Calculated properties

Q: What does PBE+U give for Cd3CoMn8O16 (C222, orthorhombic)?
A: The maximum spin magnetic moment on a single atom is 3.880 μB.

Q: What does DFT-LDA give for Al3As2P (Imm2, orthorhombic) (-1% uniaxial strain along [010])?
A: The directional harmonic mean hole mass ⟨1/mh*⟩⁻¹ is 0.276 m_e, the strain energy is 0.810 meV per atom and the applied uniaxial stress (σ > 0 for tension) is -1.212 GPa.

Q: What does PBE+D3(BJ) give for 3R-tungsten disulfide (at 0.5 GPa)?
A: The wavenumber of the lowest-lying optical phonon at the Brillouin zone centre (negative if imaginary) is 297.5 1/cm.

Task: estimate the MACE-MPA-0 (machine-learned potential) result for CdF4Ni (P4/mmm, tetragonal) (remark: not the ground state).
Answer: largest normal-mode wavenumber at the simulation cell's Brillouin-zone center 454.0 1/cm

Q: What does DFT (PBEsol) give for NaS2Yb (R-3m, rhombohedral) (on the lattice of NaYbSe2)?
A: The mean nearest-neighbor separation is 2.818 Å and the average S-site bond length (6 nearest neighbors) is 2.899 Å.

Q: What does PBEsol+D3(BJ) give for CdS3SeZn3 (R3m, rhombohedral) (+3% biaxial strain in the (0001) plane)?
A: The calculated minimum vertical band gap is 1.133 eV.

Task: estimate the DFT (PBE) result for cadmium antimonide (CdSb) (Pbca, orthorhombic) (-1% biaxial strain in the (010) plane) (remark: doubtful).
Answer: strain energy 1.455 meV per atom

Task: estimate the DFT (PBEsol) result for Bi2SbTe3 (P-3m1, trigonal) (remark: without LO-TO splitting).
Answer: top zone-centre optical mode 110 1/cm

Q: What does GLLB-SC give for PtS4Zr (P3m1, trigonal)?
A: The calculated minimum vertical band gap is 1.825 eV.

Q: What does r2SCAN meta-GGA give for Hf2O5Sr2Te (I422, tetragonal)?
A: The a is 5.846 Å, the c-axis length is 9.760 Å, the density is 7.366 g/cc, the mean nearest-neighbor separation is 2.337 Å, the shortest Te–X distance (X in the first shell) is 2.736 Å and the largest Te–ligand distance in the first coordination shell is 3.211 Å.

Task: estimate the PET-OMat-S (machine-learned potential) result for Ge2N4Si (Imma, orthorhombic).
Answer: heat of formation -0.3 eV atom⁻¹

Q: What does r2SCAN meta-GGA give for ZrGeTe (P4/nmm)?
A: The C44 is 25.61 GPa, the Poisson's ratio (Voigt–Reuss–Hill average) is 0.164, the longitudinal wave speed cL in a polycrystal is 3.620 km s⁻¹, the speed of sound (shear waves, polycrystal) is 2.294 km s⁻¹ and the θD from elastic constants is 261.3 K.

Task: estimate the optB88-vdW result for Mg3Y (Fm-3m, cubic) (at 3 GPa).
Answer: average DOS within approximately ±0.2 eV of the Fermi level 0.449 states/eV per atom and mean Fermi speed 6.368 10⁵ m/s

Task: estimate the DFT-LDA result for CdCsSe3Y (Cmcm, orthorhombic) (+3.6% shear strain between [010] and [001]).
Answer: calculated energy gap 2.1 eV
In experiments on CdCsSe3Y (Cmcm), the optical gap is 2.54 eV (for light along the 11.1 Å axis, at an unstated temperature, by optical absorption, on a single crystal).

Q: What does DFT (PBE) give for CdMgO4Pb2 (Pm, monoclinic) (+5.4% shear strain between [001] and [010])?
A: The low-frequency dielectric constant is 11.

Q: What does DFT (PBEsol) give for Ga2NP (Cm, monoclinic)?
A: The a is 12.91 Å, the cell length b is 3.518 Å, the c-axis length is 6.080 Å, the density is 4.982 g/cc, the mean nearest-neighbor separation is 2.071 Å and the conventional unit cell angle β is 117.0 deg.

Task: estimate the DFT (PBEsol) result for Hf2N5TiZr2 (R-3m, rhombohedral) (-1% biaxial strain in the (0001) plane).
Answer: average DOS within approximately ±0.2 eV of the Fermi level 0.355 states/eV per atom, strain energy 3.634 meV per atom and mean in-plane stress (negative in compression) -5.095 GPa

Task: estimate the DFT (PBE) result for cubic Sr2NiWO6 (Fm-3m).
Answer: total magnetic moment per atom 0.2 μ_B/atom

Q: What does r2SCAN meta-GGA give for Co2PdSi6 (P-3m1, trigonal)?
A: The average DOS within approximately ±0.2 eV of the Fermi level is 0.234 states/eV per atom.

Q: What does DFT (PBEsol) give for AlGaSe8V2 (C2, monoclinic) (+0.75% biaxial strain in the (001) plane)?
A: The atomic volume is 25 Å^3/atom.

Q: What does PBE+D3(BJ) give for S4SnTi (P-3m1, trigonal)?
A: The atomic volume is 20 Å^3/atom.

Task: estimate the vdW-DF-cx result for Hf3O8Zr (P2/m, monoclinic) (on the lattice of ZrTi3O8) (remark: doubtful).
Answer: effective mass of electrons 0.63 m_e

Task: estimate the PET-MAD-S 1.6 (machine-learned potential) result for Bi2BrClO4Sr2 (Amm2, orthorhombic) (-1.5% biaxial strain in the (001) plane).
Answer: strain energy 3.938 meV per atom and mean in-plane stress (negative in compression) -2.046 GPa

Q: What does DFT (PBEsol) give for Hf3VAlSi3 (Pm)?
A: The atomic volume is 16 Å^3/atom.

Task: estimate the DFT (PBEsol) result for GeN4Si2 (P1, triclinic) (+0.5% uniaxial strain along [010]).
Answer: atomic volume 11 Å^3/atom

Task: estimate the DFT (PBE) result for Ir2Pd2GeSi (P3m1).
Answer: density 12.72 g/cc, mean nearest-neighbor separation 2.486 Å, a 4.121 Å, c-axis length 6.193 Å and mean radius of the first coordination shell around the palladium site 2.816 Å

Task: estimate the r2SCAN meta-GGA result for GaIn3N4 (P3m1, trigonal).
Answer: atomic volume 15 Å^3/atom

Q: What does DFT-LDA give for AsBInSb (R3m, rhombohedral)?
A: The density is 6.558 g/cc, the mean nearest-neighbor separation is 2.275 Å, the a is 3.285 Å, the c-axis length is 26.20 Å and the mean radius of the first coordination shell around the indium site is 2.777 Å.

Task: estimate the DFT (PBE) result for IrMn3 (P6_3/mmc, hexagonal).
Answer: a 5.167 Å, c-axis length 4.041 Å, density 12.69 g/cc, mean nearest-neighbor separation 2.460 Å, shortest Mn–X distance (X in the first shell) 2.424 Å and largest Mn–ligand distance in the first coordination shell 2.742 Å
As measured, IrMn3 (L12 (AuCu3 type), Pm-3m) has a density of 11070 kg/m³.

Task: estimate the PBE+SOC result for AuPdTi2 (Pmm2, orthorhombic).
Answer: calculated energy gap 0.0 eV

Q: What does MACE-MPA-0 (machine-learned potential) give for AlAsGaSb (R3m, rhombohedral)?
A: The C44 is 24.04 GPa, the Poisson's ratio (Voigt–Reuss–Hill average) is 0.288, the calculated Vickers hardness (empirical relation) is 4.223 GPa, the longitudinal wave speed cL in a polycrystal is 4.507 km s⁻¹, the speed of sound (shear waves, polycrystal) is 2.461 km s⁻¹ and the θD from elastic constants is 274.5 K.

Task: estimate the DFT (PBEsol) result for C2HfZr (Cm, monoclinic).
Answer: average DOS within approximately ±0.4 eV of the Fermi level 0.150 states/eV per atom